| crystal | space group | system | experimental value | theory | volume [Å³/atom] |
|---|---|---|---|---|---|
| hexagonal NaSnN | P6₃mc | [0001] axis strained uniaxially by -2% | unstrained NaSnN (P63mc): volume 17.44 Å³/atom (220 K, diffraction) | PET-MAD-S 1.6 (machine-learned potential) | 17 |